Computed values

Compound  Space group  System  Method  Formation enthalpy [eV per atom]  experiment
K2ThO3  C2/c  -  r²SCAN  -2.81  -
SrAu2In2  Pnma  -  r2SCANh  -0.65  -
c-Zr3N4  I-43d  -  HSE06  -1.63  -
TaAs  Fm-3m  treated as non-magnetic  r²SCAN  -0.03  -
Ca3Al3N5  P-1  -  r²SCAN  -1.40  -
Al31RuO48  R3  -  r²SCAN  -3.22  -
CaCu3V4O12  R-3  -  r2SCAN+U  -2.11  -
BaSb2B2O7  R32  -  r2SCAN+rVV10  -2.32  -
ZnSe  Fm-3m  -  r2SCAN+rVV10  -0.54  ZnSe (F-43m): formation enthalpy -164.54 kJ/mol (298 K)
Pt9Ag17Hg  R3m  -  r²SCAN  -0.05  -
YTa7O19  P-6c2  -  r²SCAN  -3.20  -
BiSc3S6  P2_1/m  -  r2SCAN+rVV10  -1.74  -
LaCu4  I-4m2  -  GGA-PBEsol  -0.13  -
Hf32C16N  R-3m  treated as non-magnetic  r²SCAN  -0.81  -
NdHf2F11  Ibam  -  r²SCAN  -4.18  -
CoSb2O4  P42/mbc  -  r2SCAN+U  -1.45  -
stannite-type Cu2HgSnTe4  -  -  r²SCAN  -0.19  -
Mo2O3  P4/mbm  -  r²SCAN  -1.77  -
Zn3TeS2  I-4m2  -  r2SCAN+rVV10  -0.77  -
L10 CuAu  -  -  r²SCAN  -0.06  formation enthalpy -18 kJ/mol (at 320 K, by liquid tin solution calorimetry)
CsLaP2S6  P2_1/c  -  r²SCAN  -1.21  -
Ca2YO3  Immm  -  r²SCAN  -3.13  -
SO2F2  P41212  -  r2SCAN+rVV10  -1.67  -
NbFeB  P-62m  -  r²SCAN  -0.51  -
Hf4ON  P2_1/c  -  r²SCAN  -1.62  -
BiSbO4  Pnna  -  r²SCAN  -1.51  -
Ho2Nb3Si4  P2_1/c  -  r²SCAN  -0.89  -
Y2N  R-3m  -  r2SCAN+rVV10  -1.28  -
Al2Te2Se  Imm2  -  r2SCAN+rVV10  -0.67  -
YZnAsO  P4/nmm  -  r²SCAN  -2.04  -
Li2Ti4O9  P-3c1  -  r²SCAN  -3.15  -
Pd4Pt4Ag  I4/mmm  -  r²SCAN  -0.02  -